Calculations on bixbyite In2O3 (Ia-3) with DD-r2SCANH with spin-orbit coupling yield a minimum direct energy gap less the fundamental gap with the dielectric-dependent hybrid DD-r²SCANH of 0.00 eV.

With r2SCAN+rVV10, we obtain for Co$_2$ZnGa$_4$Ge (P4$_2$/m) a magnetic moment per atom of 0.00 μB per atom.

With r2SCAN, we obtain for the Nb$_3$Ag (0 0 1) surface (C2/m) a surface energy of 0.88 J/m^2.

With r2SCAN, we obtain for In$_2$Mo$_4$N$_3$ (P-6m2) an atomic volume of 13.2 A^3/atom.

Calculations on HfTi3O8 (C222) with r2SCAN yield a magnetic moment per atom of 0.00 μB per atom.

With PBEsol, we obtain for CdSnF$_4$ (C2/c) a ΔH$_f$ of -2.18 eV/atom.

Calculations on PbO (Aem2) with r2SCAN+rVV10 yield a donor level depth E$_C$ − E$_D$ (hydrogenic model) of 3.2 meV, an effective donor Bohr radius a$_D$ of 54.1 Å and a static relative permittivity ε$_r$ screening a point charge of 49.0.

With r2SCAN, we obtain for sodalite-type SiO$_2$ an atomic volume of 19.8 A^3/atom. Measurements on SiO2 (P3221) find a volume of 12.56 Å³/atom (298 K, diffraction).

With HSE06, we obtain for B2C3N6 (R-3c) a theoretical minimum direct band gap of 3.61 eV, a mass per unit volume of 1.02 g cm⁻³ and an E$_{hull}$ (compound itself excluded from the hull) of 384 meV/atom.

With vdW-DF-cx, we obtain for SrMgSi (P4/nmm) a magnetic moment per atom of 0.00 μB per atom.

With r2SCAN, we obtain for LaCeScPN5 (Fmmm) an atomic volume of 12.4 A^3/atom.

Calculations on ZrMoC2 (R-3m) with r2SCAN yield an atomic volume of 11.5 A^3/atom.